Simulation summary

compound, space group, system, expt., functional, remark, result
Co2Pd2Fe, I4mm, -, -, mBEEF, doubtful: it relaxed to a cell whose proportions differ from the given one's by over 8%, density of states within about 0.2 eV of the Fermi energy 0.721 states/eV per atom; spin polarization ratio near the Fermi energy -64.54 %; maximum spin magnetic moment on a single atom 3.127 μB
ordered Hg0.5Zn0.5S0.5Se0.5, P63mc, -, -, r2SCAN meta-GGA, -, ΔH_f -0.5 eV atom⁻¹
Sr2Sc2O5, P4/mmm, "-2.25% biaxial strain in the (100) plane, other dimensions held", -, DD-r2SCANH, -, calculated energy band gap 4.6 eV
Mg3Cu3Sb4, P-43m, -, -, PET-OMat-S (machine-learned potential), without LO-TO splitting, highest optical phonon frequency at Γ 229 cm-1
CuCrO2 (cuprous chromite), P63/mmc, -1.5% (0001) biaxial strain, "unstrained CuCrO2 (R-3m): ordered moment 2.8 μB (single crystal, for Cr, 5 K, neutron diffraction)", PBEsol+SOC, -, maximum spin magnetic moment on a single atom 2.798 μB; largest absolute orbital contribution to an atom's magnetic moment 0.028 μB
elpasolite-type Cs2KAgF6, -, -, a = 9.175 Å (diffraction), DFT (PBEsol), -, mass density 4.535 g/cm³; mean NN distance 2.360 Å; a-axis lattice constant 9.172 Å; mean K-site bond distance (CN = 6) 2.499 Å
In5GaP4Sb2, Cm, +1.6% (001) biaxial strain, -, DFT (PBEsol), -, E_strained − E_unstrained 4.039 meV/atom; mean biaxial stress (tension positive) 1.480 GPa
Y3ScIn4O12, Pm, -, -, rev-vdW-DF2, -, CBM effective mass 0.40 mₑ
InSnCrCl6, P3, +3% shear deformation between [1-100] and [11-20], -, HSE06 hybrid DFT, -, calculated energy band gap 2.7 eV
BaBiSbO6, P312, at the lattice parameters of BaBiAsO6, -, DFT (PBEsol), -, CBM effective mass 0.50 mₑ
Co3Al2Si, P4/mmm, non-spin-polarized, -, DFT-LDA, doubtful: it includes the strain energy of another functional's geometry, energy relative to the ferromagnetically initialized state 0.17 meV per Co atom
CoSn2 (cobalt distannide), I4/mcm, -, -, vdW-DF3-opt2, -, calculated energy band gap 0.0 eV
C6H6N4O2, P-1, -, -, DFT-LDA, -, calculated energy band gap 2.2 eV
CoMoAs2, P63/mmc, -, -, r2SCAN meta-GGA, -, density of states within about 0.2 eV of the Fermi energy 0.493 states/eV per atom; Hill shear modulus 104.1 GPa; VRH Young's modulus 263.0 GPa; elastic modulus C11 282.1 GPa; elastic modulus C12 118.4 GPa; elastic modulus C13 133.2 GPa
Sr3V2Se7, I4/mmm, -, -, r2SCAN meta-GGA, -, total magnetic moment per atom 0.2 μB per atom
Zr4Cu3Ni5Sn4, P-43m, -, -, PET-OMat-S (machine-learned potential), -, V/N 16 A^3/atom
CdSnGe2P3As, P1, -, -, DFT (PBEsol), -, density of states within about 0.2 eV of the Fermi energy 0.163 states/eV per atom
ordered GaTa0.25Nb0.75O4, C2, "uniaxial strain ∥ [001]: -3.6%, transverse dimensions constant", -, evGW0@r2SCAN, -, calculated minimum direct band gap 5.322 eV
Ca2HfGeO6, I4/m, -, -, HSE06 hybrid DFT, -, calculated minimum direct band gap 6.193 eV; median energy of optical transitions 11.31 eV
LaOs2Hg2C, P4/mmm, -, -, DFT (PBEsol), -, ΔH_f 0.1 eV atom⁻¹
ordered KAl0.5In0.5Sb, Cm, -, -, DFT-LDA, -, Hill shear modulus 9.31 GPa; VRH Young's modulus 24.99 GPa; Poisson's ratio (Voigt–Reuss–Hill average) 0.342; longitudinal sound velocity v_l (polycrystalline) 3.119 km s⁻¹; S-wave velocity of the polycrystalline material 1.526 km s⁻¹
ZrSnS2Se2, P3m1, -2.4% (0001) biaxial strain, -, rev-vdW-DF2, -, calculated minimum direct band gap 0.967 eV
PtNiCu2Al6, P3m1, -0.5% biaxial strain in the (0001) plane, -, r2SCAN meta-GGA, -, density of states within about 0.2 eV of the Fermi energy 0.183 states/eV per atom; E_strained − E_unstrained 0.691 meV/atom; mean biaxial stress (tension positive) -1.500 GPa
Rh2AgGe, Fm-3m, -, -, r2SCAN meta-GGA, -, mass density 11.06 g/cm³; mean NN distance 2.661 Å; a-axis lattice constant 6.145 Å; mean Ag-site bond distance (CN = 8) 2.661 Å